Formula  Space group  Functional  Result  observed
Yb2SbF7  Cmcm  PBE  calculated lowest direct bandgap 0.06 eV  -
AgBa2TeO6  I4/m  PBE  ΔE_f -1.65 eV/atom  -
CdFeInS₄  P3m1  r2SCAN  calculated band gap 0.65 eV  -
magnesium nitride chloride  I-42d  HSE06  calculated lowest direct bandgap 3.38 eV  -
MnFeTi2O6  P1  r²SCAN+U  calculated lowest direct bandgap 2.13 eV  -
CsAu₂TaSe₄  P2  HSE06  calculated lowest direct bandgap 2.43 eV  -
Sr2MnGe2O7  P-421m  r²SCAN+U  volume 15.2 A^3/atom  -
TlInSeS  P6₃mc  r²SCAN+rVV10  magnetic moment per atom 0.00 μ_B/atom  -
WOBr2  Immm  r²SCAN+U+rVV10  calculated band gap 0.00 eV  -
C₆H₆O₄N₂S  Cc  r²SCAN+D4  volume 10.0 A^3/atom  volume 10.65 Å³/atom (291 K, diffraction)
CuGe₄P₃  P222₁  r2SCAN  ΔE_f -0.07 eV/atom  -
K₂NaOsO₆  Fm-3m  PBE  volume 15.1 A^3/atom  -